Simulation summary

Calculations on HgAlS2 [C2] with r2SCAN+rVV10 yield a density of 5.14 g cm⁻³ and a cohesive energy of the solid of 3.48 eV/atom.
Calculations on CaPtH3 [Pm-3m] with anisotropic Eliashberg theory in PBEsol yield a Tc obtained by solving the anisotropic Eliashberg equations of 0.0 K.
Calculations on GaSe [C2/m] with r2SCAN+rVV10 yield a calculated min. direct gap of 1.81 eV. Experimentally, GaSe (ε, P-6m2) has a smallest direct gap of 2.03 eV (single crystal, 300 K, from excitonic lineshape fit to absorption edge, E perpendicular to c, optical absorption).
With r2SCAN meta-GGA, we obtain for Ti3Fe3BP2 [P-62m] an E_f of -0.88 eV/atom.
With r2SCAN meta-GGA, we obtain for CaIrInH6 [F-43m] a V/N of 12.0 Å3/atom.
Calculations on BaMo2As2 [Amm2] with r2SCAN+rVV10 yield an E_f of -0.68 eV/atom.
Calculations on BaNbO2N [P4mm] with DFT (PBEsol) yield an optical dielectric constant of 6.24, a minimum optical phonon frequency at q = 0 of 130 1/cm, a highest zone-centre vibrational frequency including the LO shift of 879 1/cm, a static birefringence of 3.88 and a lowest polar transverse optical phonon frequency ωTO of 130 1/cm.
Calculations on Cs2TlVO4 [Imm2] with r2SCAN meta-GGA (remark: without LO-TO splitting) yield an ω_max(Γ) of 841 1/cm.
Calculations on Ni2GeAs [P-6m2] with r2SCAN meta-GGA yield a V/N of 13.9 Å3/atom.
Calculations on Hg2WO4 [P2/c] with r2SCAN+rVV10 yield a V/N of 18.7 Å3/atom.
With HSE06 hybrid DFT, we obtain for Cu2CdSiS4 [Pmn21] a calculated min. direct gap of 2.33 eV, a density of 4.22 g cm⁻³ and an E_compound − E_competing phases of -31 meV atom⁻¹. Measurements on it find a band gap of 2.52 eV (powder, UV/Vis/NIR diffuse reflectance) and a density of 4.27 g/cm³ (orthorhombic, X-ray density).
With r2SCAN meta-GGA, we obtain for K3BF6 [Fm-3m] an E_f of -2.81 eV/atom.
Calculations on Sr2Pt [Fm-3m] with DFT (PBEsol) yield a magnetization M of 0.00 μB per atom.
With a learned potential, on a structure that the potential relaxed and DFT didn't, we obtain for Si4CN4 [I-4] a volume of the MLFF-optimized structure without DFT optimization of 10.35 Å3/atom, a MLIP formation energy (MLIP-relaxed structure, no DFT relaxation) of -0.946 eV/atom and a MLP-predicted formation energy with respect to competing phases for a structure relaxed by the MLP only, without DFT of 107 meV atom⁻¹.
Calculations on Na7LiO4 [P-43m] with r2SCAN meta-GGA yield a V/N of 13.2 Å3/atom.
With r2SCAN meta-GGA, we obtain for CaSiP2 [I-42d] a r2SCAN electronic dielectric constant of 8.77.